DFT results

Hf6PdAs2 (P31m), substitutional tantalum impurity at the hafnium site (4-fold site), 1 of 18 replaced; SOGGA; substitution energy: 0.56 eV
rhombohedral CrCl3 (R-3), nanosheet, layer count 1; DFT-LDA; electron affinity: 5.12 eV
Pt2Pd3Zn2 (C2/m); mBEEF (remark: doubtful: it includes the strain energy of another functional's geometry); energy of formation: -0.35 eV per atom
YB6 (Pm-3m); AM05; density of states within about 0.4 eV of the Fermi level: 0.123 states/eV per atom
WMoS4 (Pc); rev-vdW-DF2; energy of formation: -1.01 eV per atom
BaZnGe3 (I4mm); PET-OMat-S (machine-learned potential); shear modulus (Hill average): 19.73 GPa; Young's modulus (Hill average): 52.21 GPa; elastic constant C11: 70.63 GPa; elastic constant C12: 47.34 GPa; elastic constant C13: 31.05 GPa; elastic constant C33: 82.88 GPa
Cd3HgS4 (Amm2); r2SCAN meta-GGA; lattice constant a: 4.174 Å; lattice constant b: 8.340 Å; lattice constant c: 11.78 Å; density: 5.393 g/cm³; mean distance to the nearest neighbour: 2.550 Å; mean distance from S to its 4 nearest neighbours: 2.554 Å
orthorhombic LaTiO3 (Pnma); r2SCAN meta-GGA (remark: doubtful); density of states within about 0.4 eV of the Fermi level: 0.491 states/eV per atom
PtN2 (Pa-3), substitutional manganese impurity at the platinum site, x_Mn = 25%; DFT (PBEsol); net spin moment of the cell: 3 μB; largest spin moment on one atom: 2.805 μB
Hf3SnSSe7 (P3m1), neutral Se vacancy (site 5 of 7), 36-atom cell; rVV10 (remark: doubtful); net spin moment of the cell: 0.140 μB; largest spin moment on one atom: 0.020 μB
Ca2Au3Zn4Sn (P-4m2), neutral boron interstitial, 30-site supercell, all Δμ = 0 relative to the elemental phases; PET-OMAD-S (machine-learned potential); defect formation energy: 2.05 eV
YCuAs2(100) (I4/mmm), 3.9 Å thick layer; r2SCAN meta-GGA; computed band gap: 0.00 eV
LaAuZnAs2 (P3m1), substitutional gallium impurity at the zinc site, 1 of 9 replaced; BEEF-vdW; density of states within about 0.4 eV of the Fermi level: 0.172 states/eV per atom
CaLaAgSe3 (P21/m); r2SCAN meta-GGA; volume: 27.1 Å³ per atom
CV2 (P-3m1), substitutional sulfur impurity at the carbon site, 1 of 9 replaced; r2SCAN+SOC; density of states within about 0.4 eV of the Fermi level: 0.562 states/eV per atom
RbNiBr3(10-10) (P63/mmc), 18.8 Å thick layer; optPBE-vdW (remark: not the ground state); ionization potential: 5.10 eV
Cu3PS4 (P-43m), neutral phosphorus vacancy defect, 32-site supercell, all Δμ = 0 relative to the elemental phases; DFT (PBEsol); defect formation energy: 2.53 eV
CsLiTlBi (R3m), (11-20) surface, 9.8 Å film; r2SCAN meta-GGA; electron affinity: 2.53 eV
LaNiCu11 (P-1), neutral copper vacancy defect (next to 12 Cu, 1 La and 1 Ni), simulation box of 26 atoms; r2SCAN meta-GGA; mean outward shift of the defect site's first shell of neighbours: -0.003 Å; largest shift of a host atom: 0.154 Å
V5RhPt4 (P4/mmm), (110) surface, 7.6 Å film; r2SCAN meta-GGA; density of states within about 0.2 eV of the Fermi level: 1.229 states/eV per atom
ordered Sn0.25Ge0.75Se2 (C2), neutral germanium vacancy defect (site 2 of 2), simulation box of 36 atoms; r2SCAN meta-GGA; computed widest gap near the Fermi level: 1.074 eV; computed gap between filled and empty levels: 1.074 eV
La3TiBi5 (P63/mcm), substitutional scandium impurity at the lanthanum site, 1 of 12 replaced; r2SCAN meta-GGA (remark: doubtful); density of states within about 0.4 eV of the Fermi level: 0.352 states/eV per atom
Sr2SnO4 (P42/ncm); PBEsol+D3(BJ); computed widest gap near the Fermi level: 2.712 eV; computed gap between filled and empty levels: 2.712 eV [measured: Sr2SnO4 (Cmce): optical gap 4.6 eV (roughly, at an unstated temperature, by optical absorption)]
MgSeO4(100) (I-4), 10.8 Å thick layer; N12-SX (remark: doubtful: it includes the strain energy of another functional's geometry); surface energy: 0.43 J/m²
LaYRu2Zn (Imm2), neutral Y vacancy, 30-atom cell; r2SCAN meta-GGA; density of states within about 0.4 eV of the Fermi level: 0.622 states/eV per atom
TiNi5Cu2(100) (I4/mmm), 5.4 Å thick layer; DFT (PBEsol); density of states within about 0.2 eV of the Fermi level: 0.936 states/eV per atom
Ac2Cu2O5 (C2/m); HSE06 hybrid DFT; density of states within about 0.2 eV of the Fermi level: 0.151 states/eV per atom
MnS2O6F2 (P-3), neutral S vacancy, 33-atom cell; r2SCAN+rVV10 (remark: doubtful); computed widest gap near the Fermi level: 1.066 eV; computed gap between filled and empty levels: 1.066 eV
CoAg3Cu2(100) (C2/m), 12.3 Å thick layer; HSE06 hybrid DFT; work function: 4.12 eV
Fe5Ga(100) (C2/m), 6.9 Å thick layer; DFT (PBEsol); net moment: 1.98 μB per atom
Ag3In5Sn (Cm), neutral Ag vacancy (next to 2 Ag, 6 In and 2 Sn), 27-atom cell, from the pure elements; r2SCAN meta-GGA; defect formation energy: -0.03 eV
Sr2CuCrO3S (P4/nmm); HSE06 hybrid DFT; volume: 14.7 Å³ per atom